DFT results

Calculations on HgSn2Te4Zn (space group C2/m) with HSE06 hybrid DFT yield a formation energy from the elements of -0.21 eV atom⁻¹. Calculations on Pt3Rh (space group Pm-3m) with r2SCAN meta-GGA yield a bulk resistivity at room temperature of 10.4 uOhm cm. With HSEsol, we obtain for Pb4S2SeTe (space group C2/m) a Hill shear modulus of 31.33 GPa, a modulus of elasticity (Hill average) of 79.18 GPa, a highest Γ-point phonon frequency of the simulation cell of 190.7 cm⁻¹, an enthalpy of mixing ΔH_mix from the C2/m end members Pb4S3Te and Pb4Se3Te of -2.016 meV atom⁻¹, a ν_VRH of 0.264 and a vL (polycrystal) of 3.467 km s⁻¹. Calculations on wurtzite cadmium monoxide (space group P6_3mc) with AM05 yield a softest optical mode frequency at q = 0 (negative if unstable) of 55.81 cm⁻¹. Calculations on AgLa2OP2 (space group C2/m) with DFT (PBEsol) yield a bulk modulus K of 88 GPa. Calculations on Au2Ti (space group P4/nmm) with r2SCAN+rVV10 yield a DOS near EF (about ±0.2 eV) of 0.430 states/eV per atom. With r2SCAN meta-GGA, we obtain for Ca2STe4Zn3 (space group R3m) a harmonic mean of the directional hole effective masses of 0.388 m_0. Calculations on GeMg2O8Si2 (space group C2) with r2SCAN+D3(BJ)-ATM yield a static k value of 9.2. With DFT-LDA, we obtain for copper zinc tin sulphide (space group I-4) ((001) in-plane biaxial strain of +2.4%) an atomic volume of 19.2 Å³ per atom. As measured, unstrained Cu2ZnSnS4 (I-4) has a volume of 20.02 Å³/atom (293 K, diffraction). With SevenNet-l3i5 (machine-learned potential), we obtain for ZrPtO4 (space group I41md) a C44 of 64.73 GPa, a ν_VRH of 0.367, a vL (polycrystal) of 6.090 km s⁻¹, a transverse sound velocity vt of the polycrystalline aggregate of 2.789 km s⁻¹ and a Debye temperature from elastic wave velocities of 403.7 K. With PET-OMat-S (machine-learned potential), we obtain for CdPbSSe (space group P3m1) (cell parameters taken from CdHgSSe) a softest optical mode frequency at q = 0 (negative if unstable) of -33.79 cm⁻¹. With HSE06 hybrid DFT, we obtain for AlBInP3 (space group Pmn2_1) an average electron effective mass of 0.35 m_0.